Calculated properties

tetragonal HgCu2Au (space group I-4m2) / PET-MAD-S 1.6 (machine-learned potential) / volume: 15 Å^3/atom
orthorhombic Fe2AgSbTe4 (space group Aem2), -2.4% biaxial strain in the (001) plane / PBEsol / unit cell dimension a: 8.496 angstrom / cell length b: 8.569 angstrom / lattice constant c: 12.57 angstrom / density: 6.182 g/cc / average nearest-neighbor distance: 2.567 angstrom / shortest bond length from Fe to its first coordination sphere: 2.491 angstrom
monoclinic C3H3BrN2S3 (space group P2_1/m), -1.5% biaxial strain in the (001) plane, other dimensions held / rVV10 / electron effective mass: 3.45 m_0
tetragonal Au9MnTa2 (space group P4/mmm) / PET-OMat-S (machine-learned potential) / volume: 18 Å^3/atom
monoclinic LaAcBa2O4I2 (space group Pm), Amm2 order with 71% unlike pairs / r2SCAN / configurational energy relative to the ordered Amm2 structure containing 53% unlike pairs: -9.767 meV/atom
TaTiSi4 (space group P2/c), +1.5% biaxial strain in the (100) plane / r2SCAN / volume: 15 Å^3/atom
tetragonal Ba5As2OTe (space group P4/mmm) / MACE-MPA-0 (machine-learned potential) / volume: 37 Å^3/atom
cinnabar (HgS) (space group P3_221) / r²SCAN+D3(BJ) (remark: doubtful) / formation energy per atom: -0.3 eV/atom [measured: formation enthalpy = -13.9 kcal/mol (cinnabar, 298 K)]
tetragonal CdTe (space group P4_2/mnm) / BLYP / harmonic mean of the directional hole effective masses: 0.211 m_0 [measured: CdTe (zincblende, F-43m): hole mass = 0.66 m_e]
triclinic N (space group P-1), -0.75% uniaxial strain along [010] / r²SCANh / calculated lowest direct bandgap: 8.704 eV [measured: N2 (Pa-3): optical gap = 8.5 eV (film, 6 K, VUV absorption)]
hexagonal Cu2Ni5Ru (space group P-6m2) / GAM (remark: doubtful: it includes the strain energy of another functional's geometry) / formation energy per atom: 0.2 eV/atom
monoclinic B2S2O9 (space group C2), +0.5% biaxial strain in the (001) plane / r²SCAN+rVV10 / harmonic mean of the directional hole effective masses: 2.779 m_0